{"compound": "PrB6", "space_group": "Pm-3m", "method": "r2SCAN+D4", "volume per atom [Å3/atom]": 10, "experiment": "volume = 10.00 Å³/atom (diffraction)"}
{"compound": "NaSc(SeO3)2", "space_group": "Pnma", "method": "r2SCAN meta-GGA", "lattice parameter a [Å]": 12.783, "cell length b [Å]": 5.496, "c [Å]": 8.152, "experiment": "a = 12.807, b = 5.465, c = 8.141 Å (298 K, diffraction, on the paper's own axes)"}
{"compound": "Hg3AsS4Br", "space_group": "P6_3mc", "system": "at the r²SCAN equilibrium geometry", "method": "G0W0 from r2SCAN", "calculated bandgap [eV]": 2.6, "experiment": "band gap = 2.43 eV (optical absorption)"}
{"compound": "312 MAX phase Ti3GeC2", "method": "revPBE+D3", "orientation-averaged shear modulus G [GPa]": 150, "aggregate Young's modulus [GPa]": 358, "isotropic transverse contraction ratio": 0.197, "elastic stiffness constant C11 [GPa]": 390, "elastic stiffness constant C12 [GPa]": 97.3, "elastic stiffness constant C13 [GPa]": 108, "experiment": "shear modulus = 142 GPa (300 K, ultrasonic pulse echo), Young's modulus = 321 GPa (300 K, resonant ultrasound spectroscopy), Poisson's ratio = 0.19"}
{"compound": "HgCr2S4", "space_group": "Fd-3m", "method": "OFR2", "volume per atom [Å3/atom]": 19}
{"compound": "AgSbO3", "space_group": "Fd-3m", "system": "at the r²SCAN equilibrium geometry", "method": "DD-r2SCANH with spin-orbit coupling", "calculated minimum direct band gap [eV]": 2.98, "experiment": "band gap = 2.3 eV (powder, spectroscopic ellipsometry)"}
{"compound": "α-CaB4O7", "method": "revPBE+D3", "volume per atom [Å3/atom]": 10}
{"compound": "LiSn2As2", "space_group": "R-3m", "method": "RPBE", "longitudinal wave velocity v_l [km/s]": 2.98, "transverse sound velocity v_t [km/s]": 1.48, "Θ_D [K]": 153}
{"compound": "chalcopyrite CuGaTe2", "space_group": "I-42d", "method": "vdW-DF-cx", "orientation-averaged shear modulus G [GPa]": 24.6, "aggregate Young's modulus [GPa]": 64.1, "isotropic transverse contraction ratio": 0.301, "elastic stiffness constant C11 [GPa]": 74.8, "elastic stiffness constant C12 [GPa]": 43.5, "elastic stiffness constant C13 [GPa]": 43.2, "experiment": "Young's modulus = 60.4 GPa (chalcopyrite, ultrasound)"}
{"compound": "C15 ScNi2", "method": "RPBE", "net magnetization [Bohr magnetons per atom]": 0.0}
{"compound": "CsSbSe2", "space_group": "P2_1/c", "method": "r2SCAN+rVV10", "cohesive energy E_coh [eV atom⁻¹]": 3.09}
{"compound": "rutile CrO2", "space_group": "P42/mnm", "method": "HSE06 hybrid DFT", "net magnetization [Bohr magnetons per atom]": 0.7, "experiment": "saturation moment per atom = 0.67 μB (rutile, magnetization)"}
{"compound": "LaIr3", "space_group": "R-3m", "system": "at the r²SCAN equilibrium geometry", "method": "RPA", "heat of formation [eV atom⁻¹]": -0.5}
{"compound": "C15 HfZn2", "space_group": "Fd-3m", "method": "PBE+D3", "volume per atom [Å3/atom]": 16, "experiment": "volume = 16.34 Å³/atom (diffraction)"}
{"compound": "Ca4GdO(BO3)3", "space_group": "Cm", "method": "r2SCAN meta-GGA", "lattice parameter a [Å]": 8.073, "cell length b [Å]": 15.984, "c [Å]": 3.551, "interaxial angle β [deg]": 101.33, "experiment": "a = 8.105, b = 16.032, c = 3.56 Å (295 K, powder XRD, on the paper's own axes)"}
{"compound": "CsCl-type TlBr", "space_group": "Pm-3m", "method": "r2SCAN+rVV10", "incompressibility [GPa]": 28, "experiment": "bulk modulus = 22.43 GPa (CsCl type, single crystal, 300 K, adiabatic, ultrasonic pulse)"}